Computed values

C54 TiSi2 (space group Fddd) was studied in PBEsol, where its unit-cell edge length a equals 4.761 Å, its b-axis length equals 8.181 Å, its c-axis lattice parameter equals 8.495 Å, its mass per unit volume equals 4.177 g cm⁻³, its mean nearest-neighbor separation equals 2.522 Å and its minimum atomic pair distance r_min equals 2.516 Å. Measurements on TiSi2 (Fddd) find a = 4.8, b = 8.268, c = 8.552 Å (diffraction, on the paper's own axes) and a density of 4.1 g/cm³. Within PBEsol, Zn2GeSiN4 (space group Pc, No. 7) is found to have a unit-cell edge length a of 5.116 Å, a b-axis length of 6.336 Å, a c-axis lattice parameter of 5.346 Å, a mass per unit volume of 5.510 g cm⁻³, a mean nearest-neighbor separation of 1.849 Å and a conventional unit-cell parameter β of 90.02 °. Within PBEsol, La2Pd2Cd (space group P4/mbm) is found to have a unit-cell edge length a of 7.749 Å and a c-axis lattice parameter of 3.952 Å. Within r2SCAN, a Ca atom occupying a Na lattice site (Ca_Na) in Mo3NaSe3 (space group P6_3/m, No. 176) (1 in 4) is found to have a unit-cell edge length a of 8.708 Å, a c-axis lattice parameter of 4.482 Å, an average of the 12 shortest interatomic distances from the doping site of 3.352 Å and a relative variation of the volume per atom of -1.712 %. scandium tantalate (space group Cmc2_1, No. 36) was studied in PBE, where its unit-cell edge length a equals 3.751 Å, its b-axis length equals 15.92 Å, its c-axis lattice parameter equals 5.265 Å, its mass per unit volume equals 6.127 g cm⁻³, its mean nearest-neighbor separation equals 1.970 Å and its average distance from Ta to its 6 nearest neighbors equals 2.003 Å. Within PBE, a Te atom occupying an As lattice site (Te_As) in Al5P4As (space group I-4, No. 82) (1 in 4) is found to have a unit-cell edge length a of 8.792 Å, a c-axis lattice parameter of 5.572 Å, an average of the 4 shortest interatomic distances from the doping site of 2.697 Å and a relative variation of the volume per atom of 0.816 %. Within PBE, Ag3Sb (space group Pmmn) is found to have a unit-cell edge length a of 4.901 Å, a b-axis length of 6.033 Å, a c-axis lattice parameter of 5.386 Å, a mass per unit volume of 9.288 g cm⁻³, a mean nearest-neighbor separation of 2.981 Å and a minimum atomic pair distance r_min of 2.962 Å. Measurements on Ag3Sb (Pmmn) find a = 4.85, b = 5.99, c = 5.24 Å (diffraction, on the paper's own axes). Measurements on Ag3Sb (dyscrasite, Pmm2) find a density of 9.72 g/cm³ (calculated from X-ray cell). Within PBE+D3(BJ), ZrHfS3Se (space group Cm, No. 8) is found to have a unit-cell edge length a of 13.27 Å, a b-axis length of 3.648 Å, a c-axis lattice parameter of 6.307 Å, a mass per unit volume of 5.501 g cm⁻³, a mean nearest-neighbor separation of 2.562 Å and a conventional unit-cell parameter β of 118.4 °. Within PBE, an Ag atom occupying a Ni lattice site (Ag_Ni) (site 1 of 2) in Ni3CoSi8 (space group Cmmm, No. 65) (1 in 6) is found to have a unit-cell edge length a of 7.797 Å, a b-axis length of 10.91 Å, a c-axis lattice parameter of 3.890 Å, an average of the 8 shortest interatomic distances from the doping site of 2.524 Å and a relative variation of the volume per atom of 4.627 %. A Ge atom occupying a Ga lattice site (Ge_Ga) in a sheet of GaInTe2 (1 in 9) was studied in PBEsol, where its unit-cell edge length a equals 4.180 Å, its thickness t measured between outermost atomic centres equals 5.302 Å, its average of the 4 shortest interatomic distances from the doping site equals 2.740 Å and its per-atom area change ΔA/A0 equals 0.692 %. Within PBE+D3(BJ), Cl substituting for Se (site 4 of 5) in Mo4S2Se5Te (space group P3m1) (20% Cl) is found to have a unit-cell edge length a of 3.254 Å, a c-axis lattice parameter of 25.44 Å, an average of the 3 shortest interatomic distances from the doping site of 2.579 Å and a relative variation of the volume per atom of -0.325 %. Within r2SCAN, a Ge atom occupying an As lattice site (Ge_As) in silver thioarsenate (space group P-43m, No. 215) (1 in 4) is found to have a unit-cell edge length a of 5.657 Å, an average of the 4 shortest interatomic distances from the doping site of 2.231 Å and a relative variation of the volume per atom of -0.408 %. As substituting for Se in Zn2SSe (space group P3m1) (under +3% of biaxial strain in the (0001) plane, 11.1% As) was studied in PBEsol, where its unit-cell edge length a equals 3.997 Å, its c-axis lattice parameter equals 6.285 Å, its average of the 4 shortest interatomic distances from the doping site equals 2.408 Å and its relative variation of the volume per atom equals 0.317 %. Within PBE, PdPtGe2 (space group Pmn2_1, No. 31) is found to have a unit-cell edge length a of 3.688 Å, a b-axis length of 5.813 Å, a c-axis lattice parameter of 6.234 Å, a mass per unit volume of 11.10 g cm⁻³, a mean nearest-neighbor separation of 2.512 Å and a minimum atomic pair distance r_min of 2.506 Å. AlIn3O6 (space group R3, No. 146) was studied in LDA, where its unit-cell edge length a equals 5.279 Å, its c-axis lattice parameter equals 13.89 Å, its mass per unit volume equals 6.948 g cm⁻³, its mean nearest-neighbor separation equals 1.976 Å and its average distance from In to its 6 nearest neighbors equals 2.167 Å. Within PBE+D3(BJ), α-tin monoxide is found to have a unit-cell edge length a of 3.843 Å and a c-axis lattice parameter of 4.741 Å. Measurements on it find a = 3.8, c = 4.82 Å (B10 or B11 type). Sr2VReO6 (space group Fm-3m) was studied in PBEsol, where its unit-cell edge length a equals 7.748 Å. A Bi atom occupying a S lattice site (Bi_S) (site 1 of 2) in nickel phosphorus trisulfide (space group C2/m, No. 12) (1 in 18) was studied in PBE+D3(BJ), where its unit-cell edge length a equals 5.790 Å, its b-axis length equals 10.08 Å, its c-axis lattice parameter equals 6.437 Å, its average distance from the impurity site to its closest neighbour equals 2.696 Å and its relative variation of the volume per atom equals 1.499 %. Ga substituting for Mg in Mg4TeO7 (space group F-43m) (1 in 8) was studied in PBEsol, where its unit-cell edge length a equals 8.638 Å, its average of the 4 shortest interatomic distances from the doping site equals 1.858 Å and its relative variation of the volume per atom equals 1.341 %. A Bi atom occupying a Ge lattice site (Bi_Ge) in GeSi7 (space group Pm, No. 6) (1 in 4) was studied in r2SCAN, where its unit-cell edge length a equals 6.394 Å, its b-axis length equals 3.871 Å, its c-axis lattice parameter equals 6.731 Å, its average of the 4 shortest interatomic distances from the doping site equals 2.652 Å and its relative variation of the volume per atom equals 2.134 %. Within r2SCAN, a Cd atom occupying a Na lattice site (Cd_Na) in NaSi2N3 (space group Cmc2_1, No. 36) (16.7% Cd) is found to have a unit-cell edge length a of 9.477 Å, a b-axis length of 5.514 Å, a c-axis lattice parameter of 4.895 Å, an average of the 5 shortest interatomic distances from the doping site of 2.597 Å and a relative variation of the volume per atom of 1.270 %. A N atom occupying an O lattice site (N_O) (next to 1 Ge) in TiNi4GeO8 (space group F-43m, No. 216) (12.5% N) was studied in PBEsol (remark: not the ground state), where its unit-cell edge length a equals 8.204 Å, its average distance from the impurity site to its closest neighbour equals 1.879 Å and its relative variation of the volume per atom equals -1.045 %. Within PBE, Co3Nb (space group P6_3/mmc, No. 194) is found to have a unit-cell edge length a of 5.163 Å, a c-axis lattice parameter of 4.140 Å, a mass per unit volume of 9.372 g cm⁻³, a mean nearest-neighbor separation of 2.482 Å and a minimum atomic pair distance r_min of 2.448 Å. rock-salt silver chloride was studied in PBEsol, where its unit-cell edge length a equals 5.448 Å. Experimentally, it has a = 5.549 Å (chlorargyrite).